Calculated properties

Calculations on the (010) facet of NiPt₃Si₄ (P2₁/m, No. 11) (8.8 Å thick film) with PBEsol yield an E_vac − EF of 4.97 eV.

With PBEsol, we obtain for D03 Fe3Ga (Fm-3m) an a-axis length of 5.698 Å, a mass per unit volume of 8.520 g/cm3, an average nearest-neighbor distance ⟨dNN⟩ of 2.467 Å and a shortest interatomic distance of 2.467 Å. When Fe3Ga (Fm-3m) is measured, a = 5.812 Å.

With PBE, we obtain for a thin film exposing the (112̄0) face of dicalcium nitride (thickness ~9 Å, Ba replacing the outermost Ca atoms) an average nearest-neighbor distance ⟨dNN⟩ of 2.369 Å, an out-of-plane distance between the outermost atoms of 7.868 Å and a nearest-neighbor distance between a substituted site and the rest of the film of 2.404 Å.

With PBE, we obtain for Li₅Cl₃Br₂ (R3̄m, No. 166) a me* of 0.44 m_e.

With r2SCAN, we obtain for substitutional hafnium on the lutetium site (Hf_Lu) in LuRbO₂ (R3̄m, No. 166) (14.3% Hf substitution) an a-axis length of 3.390 Å, a unit-cell parameter c of 19.51 Å, a mean distance between the dopant and its 6 nearest neighbours of 2.134 Å and a relative change in mean atomic volume of -1.058 %.

With PBEsol, we obtain for substitutional antimony on the tin site (Sb_Sn) in zeta′-SnAu₅ (substitution level 1/4) (remark: doubtful) a DOS within ~0.4 eV of EF of 0.255 states/eV per atom.

With PET-OMat-S+D3(BJ) (machine-learned potential), we obtain for 1T-hafnium disulphide an elastic stiffness constant C44 of 14.24 GPa and a Poisson's ratio from the Hill-averaged bulk and shear moduli of 0.219.

With PBE, we obtain for the (101̄0) facet of yttrium trifluoride (P3̄m1, No. 164) (10.2 Å thick film) a surface formation energy of 0.40 J m⁻².

Calculations on the (112̄0) facet of CaKCO₃F (P6̄m2, No. 187) (5.1 Å thick film) with MACE-MPA-0 (machine-learned potential) yield a surface formation energy of 0.45 J m⁻².

With PBEsol, we obtain for rutile ruthenium oxide an a-axis length of 4.461 Å, a unit-cell parameter c of 3.088 Å, a mass per unit volume of 7.191 g/cm3, an average nearest-neighbor distance ⟨dNN⟩ of 1.931 Å and a shortest interatomic distance of 1.931 Å. In experiments on it, a = 4.51, c = 3.11 Å (tetragonal) and the density is 6.97 g/cm³ (rutile).

With LDA, we obtain for the (112̄0) facet of Al₃NiPd (P3m1, No. 156) (6.1 Å thick film) an average nearest-neighbor distance ⟨dNN⟩ of 2.428 Å, a distance between the top and bottom atomic planes of the slab of 4.157 Å and a shortest interatomic distance of 2.347 Å.

With PBE+D3(BJ), we obtain for a neutral aluminum vacancy defect (Vac_Al) (next to 1 Al and 3 S) in Al₂SeS (P6̄m2, No. 187) ((0001) biaxial strain ε = +1.5% (indexed on the ordered crystal's axes), 32 atoms per cell, elemental reference states) a formation energy of 2.75 eV.

With HSE06, we obtain for SnGeO₄ (Cmmm, No. 65) a computed minimum vertical band gap of 2.795 eV.

Calculations on the (001) facet of bunsenite (nickel monoxide) (4.2 Å thick film) with PBE (remark: not the ground state) yield a distance between the top and bottom atomic planes of the slab of 2.073 Å.

Calculations on the (001) facet of calcium molybdate (I4₁/a, No. 88) (11.1 Å thick film) with PBE (remark: doubtful: it includes the strain energy of another functional's geometry) yield a surface formation energy of 0.38 J m⁻².

Calculations on the (100) facet of GaIn₄PAs₄ (I4̄m2, No. 119) (8.4 Å thick film) with LDA yield an electron affinity (EA) of 4.32 eV.

Calculations on a neutral indium vacancy defect (Vac_In) (site 2 of 3) in GaIn₃O₆ (R3, No. 146) (40-atom host supercell) with PBE yield a total magnetization of the cell of 2.997 μ_B and a largest atomic spin magnetic moment of 0.432 μ_B.

With PW91, we obtain for a neutral niobium vacancy defect (Vac_Nb) in NbZrC₂ (R3̄m, No. 166) (28-atom host supercell) a DOS within ~0.4 eV of EF of 0.276 states/eV per atom.

Calculations on substitutional arsenic on the sulfur site (As_S) in YKS₂ (R3̄m, No. 166) (12.5% As substitution) with PBE yield an a-axis length of 4.062 Å, a unit-cell parameter c of 22.44 Å, a mean distance between the dopant and its 3 nearest neighbours of 2.900 Å and a relative change in mean atomic volume of 2.078 %.

Calculations on the (110) facet of InYN₂ (P4/mmm, No. 123) (9.5 Å thick film) with PBEsol yield a surface formation energy of 0.92 J m⁻².

With PBEsol, we obtain for substitutional antimony on the germanium site (Sb_Ge) (site 1 of 2) in SnHfGe₂O₈ (I4̄, No. 82) (substitution level 1/8) (remark: doubtful: the moment doesn't fit the electron count, so bands are partly filled on this k-mesh) a total magnetization of the cell of 0.777 μ_B and a largest atomic spin magnetic moment of 0.193 μ_B.

With PBEsol, we obtain for the (100) surface of WVO4 (Cmmm) (9.9 Å film) (remark: not the ground state) a DOS within ~0.2 eV of EF of 0.439 states/eV per atom, a spin polarization near the Fermi level of 20.48 % and a largest atomic spin magnetic moment of 0.976 μ_B.

Calculations on the (010) surface of TaNbAsP (Imm2) (6.8 Å film) with PBE yield a DOS within ~0.2 eV of EF of 0.592 states/eV per atom.

With PBEsol, we obtain for Nb₂AsP (Imm2, No. 44) (remark: doubtful) a DOS within ~0.2 eV of EF of 0.172 states/eV per atom and an average vF of 3.136 10⁵ m/s.

With WC, we obtain for A15 IrTi₃ a DOS within ~0.4 eV of EF of 1.271 states/eV per atom.

Calculations on a nanosheet of Ti₂N₂FBr with PBEsol (remark: doubtful) yield an electron affinity (EA) of 5.86 eV.

Calculations on In substituting for Si in 3C-SiC (F-43m) (1 in 27) with MACE-MPA-0+D3(BJ) (machine-learned potential) yield a ΔE_sub of 3.44 eV.

With PBEsol, we obtain for the (010) facet of zinc germanium nitride (P2₁/c, No. 14) (12.7 Å thick film) an average nearest-neighbor distance ⟨dNN⟩ of 1.878 Å, a distance between the top and bottom atomic planes of the slab of 11.30 Å and a shortest interatomic distance of 1.762 Å.

With rev-vdW-DF2, we obtain for the (100) facet of Pb₂SnCGe₂ (I4̄m2, No. 119) (6.2 Å thick film) a DOS within ~0.2 eV of EF of 0.441 states/eV per atom.

Calculations on the (010) facet of PtIr (Pmmn, No. 59) (9.6 Å thick film) with MACE-MPA-0 (machine-learned potential) yield a surface formation energy of 2.41 J m⁻².

With PBE+D3(BJ), we obtain for a nanosheet of VZrAs₂Cl₂ (Pm, No. 6) (1 ML) a cleavage energy Ecl of 0.45 J m⁻².

Calculations on the (101̄0) facet of delafossite RhCuO₂ (R3̄m, No. 166) (4.5 Å thick film) with PBEsol (remark: doubtful: it includes the strain energy of another functional's geometry) yield a surface formation energy of 1.07 J m⁻².